GePdS3 (C2/m, #12)
functional: HSE06
high-frequency dielectric constant: 6.47
optical refractive index: 2.54
Δn: 0.702
below-bandgap Fresnel reflectance: 0.190
electronic dipole polarizability: 16.5 Å³ per formula unit

MgWO4 (Pbcn)
functional: HSE06
high-frequency dielectric constant: 3.97
optical refractive index: 1.99
Δn: 0.114
below-bandgap Fresnel reflectance: 0.110
electronic dipole polarizability: 7.95 Å³ per formula unit
expt.: MgWO4 (P2/c): refractive index 1.988 (at 633 nm, least principal value, prism coupler)

EuKO3Pd (C2/m, #12)
functional: PBEsol+U
high-frequency dielectric constant: 5.79
ionic dielectric constant ε_ion: 8.35
optical refractive index: 2.41
Δn: 0.629
below-bandgap Fresnel reflectance: 0.170
electronic dipole polarizability: 13.2 Å³ per formula unit

Ca3MgFe2(CO3)6 (P-1)
functional: r2SCAN+U and HSE06
high-frequency dielectric constant: 2.76
ionic dielectric constant ε_ion: 5.13
optical refractive index: 1.66
Δn: 0.192
below-bandgap Fresnel reflectance: 0.062
electronic dipole polarizability: 28.7 Å³ per formula unit

GeNb2O6 (C2/c)
functional: r²SCAN
remark: has imaginary modes
high-frequency dielectric constant: 5.99
optical refractive index: 2.45
Δn: 0.271
below-bandgap Fresnel reflectance: 0.176
electronic dipole polarizability: 17.0 Å³ per formula unit
wavenumber of the highest-lying longitudinal polar phonon: 928 cm^-1

Cs3AlGe2O7 (C2/c)
functional: HSE06
high-frequency dielectric constant: 2.64
optical refractive index: 1.62
Δn: 0.023
below-bandgap Fresnel reflectance: 0.057
electronic dipole polarizability: 21.6 Å³ per formula unit

ReO3-type ferric fluoride (Pm-3m, #221)
functional: r2SCAN+U and HSE06
high-frequency dielectric constant: 2.45
ionic dielectric constant ε_ion: 5.51
optical refractive index: 1.57
Δn: 0.000
below-bandgap Fresnel reflectance: 0.049
electronic dipole polarizability: 4.46 Å³ per formula unit
expt.: FeF3 (rhombohedral, R-3c): refractive index 1.54 (single crystal, at 525 nm)

CoO9Se3Sr2 (P-1, #2)
functional: r2SCAN+U and HSE06
high-frequency dielectric constant: 3.13
ionic dielectric constant ε_ion: 5.46
optical refractive index: 1.77
Δn: 0.032
below-bandgap Fresnel reflectance: 0.077
electronic dipole polarizability: 22.5 Å³ per formula unit

AuFO (R-3, #148)
functional: r²SCAN
high-frequency dielectric constant: 4.06
ionic dielectric constant ε_ion: 0.91
optical refractive index: 2.01
Δn: 0.049
below-bandgap Fresnel reflectance: 0.113
electronic dipole polarizability: 6.45 Å³ per formula unit

Y2CrVO8 (F222)
functional: HSE06
high-frequency dielectric constant: 3.89
optical refractive index: 1.97
Δn: 0.206
below-bandgap Fresnel reflectance: 0.107
electronic dipole polarizability: 18.6 Å³ per formula unit

FeLiO4Si (Pc, #7)
functional: HSE06
high-frequency dielectric constant: 2.98
optical refractive index: 1.73
Δn: 0.180
below-bandgap Fresnel reflectance: 0.071
electronic dipole polarizability: 7.87 Å³ per formula unit

C6Cs2N9Na (P6_3/m, #176)
functional: r²SCAN
high-frequency dielectric constant: 2.52
ionic dielectric constant ε_ion: 2.56
optical refractive index: 1.59
Δn: 0.328
below-bandgap Fresnel reflectance: 0.052
electronic dipole polarizability: 25.2 Å³ per formula unit

calcium copper tetrasilicate (CaCuSi4O10) (P4/ncc, #130)
functional: r2SCAN and HSE06
high-frequency dielectric constant: 2.61
ionic dielectric constant ε_ion: 3.25
optical refractive index: 1.61
Δn: 0.052
below-bandgap Fresnel reflectance: 0.055
electronic dipole polarizability: 16.8 Å³ per formula unit
expt.: refractive index 1.636 (cuprorivaite, at 589 nm)

CaLaCrVO6 (Pc)
functional: r2SCAN+U and HSE06
high-frequency dielectric constant: 5.25
ionic dielectric constant ε_ion: 21.9
optical refractive index: 2.29
Δn: 0.068
below-bandgap Fresnel reflectance: 0.154
electronic dipole polarizability: 15.8 Å³ per formula unit

Rb2PbCl6 (Fm-3m)
functional: r2SCAN and r2SCAN+rVV10
high-frequency dielectric constant: 3.17
ionic dielectric constant ε_ion: 3.46
optical refractive index: 1.78
Δn: 0.000
below-bandgap Fresnel reflectance: 0.079
electronic dipole polarizability: 26.1 Å³ per formula unit

Zr2N2S (P-3m1)
functional: r²SCAN
high-frequency dielectric constant: 8.57
ionic dielectric constant ε_ion: 15.4
optical refractive index: 2.93
Δn: 0.031
below-bandgap Fresnel reflectance: 0.241
electronic dipole polarizability: 12.5 Å³ per formula unit

InLaO6Te (P312, #149)
functional: HSE06
high-frequency dielectric constant: 3.52
optical refractive index: 1.88
Δn: 0.075
below-bandgap Fresnel reflectance: 0.093
electronic dipole polarizability: 14.1 Å³ per formula unit

Sr14Sn3As12 (R3)
functional: r2SCAN and r2SCAN+rVV10
high-frequency dielectric constant: 9.46
ionic dielectric constant ε_ion: 10.4
optical refractive index: 3.08
Δn: 0.038
below-bandgap Fresnel reflectance: 0.259
electronic dipole polarizability: 150 Å³ per formula unit

NbO4Zr (I4_1md, #109)
functional: PBEsol+U
high-frequency dielectric constant: 5.60
ionic dielectric constant ε_ion: 36.0
optical refractive index: 2.37
Δn: 0.071
below-bandgap Fresnel reflectance: 0.165
electronic dipole polarizability: 10.7 Å³ per formula unit

BaMoO6Sb (P312, #149)
functional: HSE06
high-frequency dielectric constant: 3.78
optical refractive index: 1.95
Δn: 0.292
below-bandgap Fresnel reflectance: 0.103
electronic dipole polarizability: 16.2 Å³ per formula unit

MgO8Ru2 (P1, #1)
functional: HSE06
high-frequency dielectric constant: 6.72
optical refractive index: 2.59
Δn: 1.593
below-bandgap Fresnel reflectance: 0.196
electronic dipole polarizability: 28.0 Å³ per formula unit

CdCl2O2Pb2 (C2/m, #12)
functional: r2SCAN and r2SCAN+rVV10
high-frequency dielectric constant: 4.51
ionic dielectric constant ε_ion: 10.6
optical refractive index: 2.12
Δn: 0.101
below-bandgap Fresnel reflectance: 0.129
electronic dipole polarizability: 19.3 Å³ per formula unit

Ba2O3Zn (C2/c, #15)
functional: HSE06
high-frequency dielectric constant: 3.79
optical refractive index: 1.95
Δn: 0.040
below-bandgap Fresnel reflectance: 0.103
electronic dipole polarizability: 12.0 Å³ per formula unit

AlInIrO6 (P-31c, #163)
functional: r2SCAN and HSE06
high-frequency dielectric constant: 6.77
ionic dielectric constant ε_ion: 10.8
optical refractive index: 2.60
Δn: 0.256
below-bandgap Fresnel reflectance: 0.198
electronic dipole polarizability: 15.4 Å³ per formula unit

Cr2CuO6 (P-1, #2)
functional: r2SCAN+U and HSE06
high-frequency dielectric constant: 5.16
ionic dielectric constant ε_ion: 4.34
optical refractive index: 2.27
Δn: 0.237
below-bandgap Fresnel reflectance: 0.151
electronic dipole polarizability: 15.2 Å³ per formula unit

Ag2BaSeSiTe3 (Cm, #8)
functional: r2SCAN and r2SCAN+rVV10
high-frequency dielectric constant: 7.87
ionic dielectric constant ε_ion: 4.31
optical refractive index: 2.81
Δn: 0.332
below-bandgap Fresnel reflectance: 0.225
electronic dipole polarizability: 39.9 Å³ per formula unit

CuNi2(PO4)2 (P21/c)
functional: HSE06
high-frequency dielectric constant: 3.20
optical refractive index: 1.79
Δn: 0.072
below-bandgap Fresnel reflectance: 0.080
electronic dipole polarizability: 14.3 Å³ per formula unit

Ag2BaGeS2Se2 (C2, #5)
functional: HSE06
high-frequency dielectric constant: 6.13
optical refractive index: 2.48
Δn: 0.199
below-bandgap Fresnel reflectance: 0.180
electronic dipole polarizability: 29.9 Å³ per formula unit

O7SnSrTa2 (I-4m2, #119)
functional: HSE06
high-frequency dielectric constant: 4.66
optical refractive index: 2.16
Δn: 0.047
below-bandgap Fresnel reflectance: 0.134
electronic dipole polarizability: 21.4 Å³ per formula unit

B2Cu2S3Se (C2, #5)
functional: HSE06
high-frequency dielectric constant: 7.16
optical refractive index: 2.68
Δn: 0.068
below-bandgap Fresnel reflectance: 0.208
electronic dipole polarizability: 18.9 Å³ per formula unit

CuAu-ordered AsGa2P
functional: HSE06
high-frequency dielectric constant: 9.75
optical refractive index: 3.12
Δn: 0.004
below-bandgap Fresnel reflectance: 0.265
electronic dipole polarizability: 15.3 Å³ per formula unit

BiPtSbO6 (P-31c)
functional: r²SCAN
high-frequency dielectric constant: 5.95
ionic dielectric constant ε_ion: 14.8
optical refractive index: 2.44
Δn: 0.133
below-bandgap Fresnel reflectance: 0.175
electronic dipole polarizability: 17.9 Å³ per formula unit